Calculated properties

Within HISS, a neutral vanadium-on-indium antisite defect (site 1 of 2) in triclinic VIn2ZnO6 (P1) (30-atom cell) (remark: doubtful) is found to have a calculated widest gap near the Fermi level of 3.028 eV.
Within DD-RSH-CAM, Rb2TeCl6 (I4/m) is found to have a calculated widest gap near the Fermi level of 4.577 eV and a calculated gap between filled and empty levels of 4.577 eV. When Rb2TeCl6 (Fm-3m) is measured, the optical gap is 2.38 eV (300 K, diffuse reflectance).
rhombohedral Al3GaIn3P7 (R3m) was studied in GGA-PBEsol (remark: doubtful: it relaxed to a cell whose proportions differ from the given one's by over 8%), where its calculated widest gap near the Fermi level equals 1.001 eV and its calculated gap between filled and empty levels equals 1.001 eV.
Within HSE, Mo substituting for Ta in monoclinic LaTaO4 (P21/c) (1 in 4) is found to have a calculated widest gap near the Fermi level of 1.914 eV, a calculated gap between filled and empty levels of 1.881 eV, a net spin moment of the cell of 1 μB and a largest spin moment on one atom of 0.817 μB.
Within optB88-vdW, Si substituting for C in KAgCO3 (Ibca) (1 in 4) is found to have a calculated widest gap near the Fermi level of 2.153 eV and a calculated gap between filled and empty levels of 2.153 eV.
Within B3LYP, the point defect Bi_Ge in monoclinic MnGeO3 (manganese metagermanate) (C2/c) (1 in 8) (remark: not the ground state; doubtful) is found to have a calculated widest gap near the Fermi level of 1.870 eV.
Within HSE, the point defect Zr_La in orthorhombic La2LiO3H (Immm) (25% Zr) is found to have a calculated widest gap near the Fermi level of 3.069 eV and a calculated gap between filled and empty levels of 0.000 eV.
The point defect Ag_Ge in thortveitite-type scandium digermanate (C2/m) (1 in 6) was studied in PBE0, where its calculated widest gap near the Fermi level equals 2.986 eV, its calculated gap between filled and empty levels equals 2.695 eV, its net spin moment of the cell equals 1 μB and its largest spin moment on one atom equals 0.678 μB.
Within HSE, the neutral point defect Vac_O in delta-lithium aluminium oxide (40-atom cell) is found to have a calculated widest gap near the Fermi level of 4.819 eV and a calculated gap between filled and empty levels of 4.819 eV.
Nb substituting for Ta in wolframite InTaO4 (P2/c) (1 in 4) was studied in r²SCAN+D3(BJ), where its calculated widest gap near the Fermi level equals 4.087 eV and its calculated gap between filled and empty levels equals 4.087 eV.
Within optPBE-vdW, triclinic In5Cu10B5Se19Br (P1) (remark: doubtful: the moment doesn't fit the electron count, so bands are partly filled on this k-mesh) is found to have a calculated widest gap near the Fermi level of 0.544 eV and a calculated gap between filled and empty levels of 0.000 eV.
Within DD-r²SCANH, triclinic H2CuSeO5 (P-1) (remark: doubtful) is found to have a calculated widest gap near the Fermi level of 4.958 eV.
Within r²SCAN+D3(BJ)-ATM, the neutral point defect Vac_S (site 1 of 2) in monoclinic Cd2OS (Cm) (32-atom cell) is found to have a calculated widest gap near the Fermi level of 1.325 eV and a calculated gap between filled and empty levels of 1.325 eV.
The neutral point defect Se_i in orthorhombic Pb5S3SeTe (Imm2) (30-atom cell) was studied in HSE, where its calculated widest gap near the Fermi level equals 0.948 eV and its calculated gap between filled and empty levels equals 0.948 eV.
Within EV93, the point defect Re_Nb in monoclinic aluminum orthoniobate (C2/m) (1 in 6) (remark: doubtful) is found to have a calculated widest gap near the Fermi level of 2.222 eV.
triclinic NbTa3O10 (P1) was studied in r²SCAN, where its calculated widest gap near the Fermi level equals 3.398 eV and its calculated gap between filled and empty levels equals 3.398 eV.
Within optPBE-vdW, the point defect As_Se (site 2 of 3) in orthorhombic Zn4Cd2S3Se3 (Pmm2) (1 in 6) is found to have a calculated widest gap near the Fermi level of 0.674 eV and a calculated gap between filled and empty levels of 0.000 eV.
Within r²SCAN, Te substituting for Br (site 1 of 2) in SbBrCl3 (P1) (1 in 6) is found to have a calculated widest gap near the Fermi level of 1.480 eV and a calculated gap between filled and empty levels of 1.145 eV.
Within PBE0, the point defect Al_Fe (site 1 of 2) in monoclinic Fe4Cs7F15 (P21/c) (1 in 8) (remark: doubtful) is found to have a calculated widest gap near the Fermi level of 1.941 eV.
The point defect Sb_Ge (site 3 of 3) in monoclinic SnGe5Te6 (Pm) (1 in 10) was studied in HSE, where its calculated widest gap near the Fermi level equals 0.281 eV and its calculated gap between filled and empty levels equals 0.000 eV.
orthorhombic Ta2O5 (ditantalum pentoxide) (Cmcm) was studied in BLYP, where its calculated widest gap near the Fermi level equals 3.155 eV and its calculated gap between filled and empty levels equals 3.155 eV. Experiment gives Ta2O5 (phase not stated) a band gap of 4.1 eV (approximate value).
Within HSE, monoclinic InScTe3 (Cc) is found to have a calculated widest gap near the Fermi level of 1.163 eV and a calculated gap between filled and empty levels of 1.163 eV.
Within B1WC, the point defect Li_Mg in monoclinic PbMgKCs (P21/m) (1 in 8) (remark: doubtful) is found to have a calculated widest gap near the Fermi level of 0.467 eV and a calculated gap between filled and empty levels of 0.467 eV.
Within HSE, the neutral point defect Vac_S (site 2 of 6) in trigonal ZnHgCd4S6 (P3m1) (36-atom cell) is found to have a calculated widest gap near the Fermi level of 1.393 eV and a calculated gap between filled and empty levels of 1.393 eV.
Within rev-vdW-DF2, the point defect Se_Sn in 4H-stannic sulfide (25% Se) is found to have a calculated widest gap near the Fermi level of 0.712 eV and a calculated gap between filled and empty levels of 0.712 eV. Experimentally, undoped SnS2 (4-layer polytype, P63mc) has a band gap of 2.22 eV (optical absorption).
The point defect S_Te in orthorhombic SiTe (silicon monotelluride) (Cmc21) (12.5% S) was studied in DFT-LDA, where its calculated widest gap near the Fermi level equals 0.362 eV and its calculated gap between filled and empty levels equals 0.362 eV. In the lab, undoped SiTe (amorphous) shows an optical gap of 1.24 eV (mobility edge to mobility edge transition, pump-probe reflectivity).
The point defect Co_Se (site 2 of 3) in monoclinic ZrSe3 (zirconium triselenide) (P21/m) (1 in 24) was studied in DSH (remark: doubtful), where its calculated widest gap near the Fermi level equals 0.387 eV and its calculated gap between filled and empty levels equals 0.000 eV. When undoped ZrSe3 (ZrSe3 type, P21/m) is measured, the optical gap is 1.25 eV.
tetragonal BeP2 (beryllium diphosphide) (P41212) was studied in DD-RSH-CAM, where its calculated widest gap near the Fermi level equals 2.159 eV and its calculated gap between filled and empty levels equals 2.159 eV.
Within GGA-PBEsol, the point defect Gd_Ba in scheelite-type barium tungsten oxide (12.5% Gd) (remark: doubtful: the cells may differ in a second way, such as a distortion that only some of them made, so their differences needn't come from the stated change) is found to have a calculated widest gap near the Fermi level of 4.221 eV and a calculated gap between filled and empty levels of 0.000 eV.
Within GW (G0W0 from r²SCAN), the point defect Zn_Si in cubic BaSi2 (barium silicide) (P4332) (1 in 32) is found to have a calculated widest gap near the Fermi level of 0.309 eV and a calculated gap between filled and empty levels of 0.309 eV. Experiment gives undoped BaSi2 (phase not stated) a band gap of 1.3 eV (approximate value).
monoclinic Zn2CdMgSe4 (Cm) was studied in BLYP+D3, where its calculated widest gap near the Fermi level equals 1.397 eV and its calculated gap between filled and empty levels equals 1.397 eV.
Within HSE, the point defect Ga_B in cubic AlB3N4 (P-43m) (1 in 12) is found to have a calculated widest gap near the Fermi level of 4.863 eV and a calculated gap between filled and empty levels of 4.863 eV.